Calculated properties

Task: estimate the DFT-LDA result for Sb on the Pb site (SbPb) (site 3 of 3) in tetragonal MgPb3O4 (P4mm) (on 1 of 12 sublattice sites) (remark: doubtful: it includes the strain energy of another functional's geometry).
Answer: energy of substitution 0.5 eV

Q: What does SevenNet-0+D3(BJ) (machine-learned potential) give for the neutral F interstitial (F(i)) in monoclinic Sc4Y3N7 (C2/m) (42-atom simulation cell, with respect to the elemental phases)?
A: The ΔEf is -1.3 eV.

Q: What does PBEsol+U give for rhombohedral Cr2FeCoO6 (R3)?
A: The calculated energy band gap is 0.0 eV.

Task: estimate the GGA-PBEsol result for a (110) surface slab of SnPtTe4 (slab thickness ca. 11 Å, Miller indices {100} referred to the underlying cubic lattice).
Answer: electron affinity (EA) 4.8 eV

Task: estimate the r²SCAN+rVV10 result for N substituting for O in HAlO2 (Pa-3) (1 in 16) (remark: doubtful: it includes the strain energy of another functional's geometry).
Answer: energy of substitution 5.4 eV

Task: estimate the rev-vdW-DF2 result for Co on the Ti site (CoTi) in α-TiCl3 (R-3) (Co doping level: 25%).
Answer: unit cell dimension a 5.968 angstrom, lattice parameter c 17.19 angstrom, mean dopant-site bond length (CN = 6) 2.402 angstrom and ΔV/V (per-atom volumes) -0.854 %

Task: estimate the HSE03 result for Ga substituting for Zn in wurtzite ZnTe (P63mc) (under +1% of biaxial strain in the (0001) plane, 5.56% Ga).
Answer: total spin moment per cell 1 μ_B and maximum local spin moment 0.216 μ_B

Q: What does GGA-PBEsol give for a neutral Zr vacancy (site 1 of 2) in Zr3NbC4 (R-3m) (32-atom cell)?
A: The density of states N(E) averaged over approximately EF ± 0.4 eV is 0.286 states/eV per atom.

Q: What does SevenNet-l3i5+D3(BJ) (machine-learned potential) give for triclinic Mg4SiGe3N8 (P1)?
A: The isotropic aggregate VS is 4.574 km s⁻¹ and the Debye temperature from elastic constants is 671.3 K.

In experiments on MgZn2O3 (alloy, P63mc), the band gap is 3.99 eV (film, optical transmission).
Task: estimate the HSE06@PBE result for trigonal MgZn2O3 (P-3m1) (+3% biaxial strain in the (0001) plane ({111} of the parent cubic lattice)).
Answer: calculated largest energy gap near the Fermi level 3.554 eV and calculated energy separation between the highest filled and lowest empty states 3.554 eV

Task: estimate the GGA-PBE result for monoclinic Mg3BeO4 (Cm).
Answer: maximum zone-centre vibrational frequency of the computational cell 690.8 cm⁻¹

Task: estimate the GGA-PBEsol result for a (10-10)-oriented NiAs-type CrTe surface (7.1 Å thick film).
Answer: maximum local spin moment 4.309 μ_B

Task: estimate the r²SCAN result for a (110)-oriented zinc-blende MgSe surface (F-43m) (12.6 Å thick film).
Answer: electron affinity (EA) 3.1 eV

Task: estimate the PBE+D3(BJ) result for an isolated sheet of monoclinic PtNiO4 (C2/m) (1 ML).
Answer: average nearest-neighbor distance 1.928 angstrom, thickness excluding van der Waals radii 1.942 angstrom, unit cell dimension a 2.990 angstrom and cell length b 5.162 angstrom

Task: estimate the GGA-PBEsol result for monoclinic Hf3Ge2SiN8 (C2/m) (remark: doubtful).
Answer: orientationally averaged effective hole mass (harmonic average) 0.675 m0

As measured, undoped Si3N4 (Fd-3m) has a band gap of 4.85 eV (powder, soft X-ray emission and absorption).
Q: What does HSE give for Al on the Si site (AlSi) (6-fold site) in γ-Si3N4 (Fd-3m) (on 1 of 12 sublattice sites)?
A: The calculated largest energy gap near the Fermi level is 3.752 eV, the calculated energy separation between the highest filled and lowest empty states is 0.000 eV, the total spin moment per cell is 0.996 μ_B and the maximum local spin moment is 0.160 μ_B.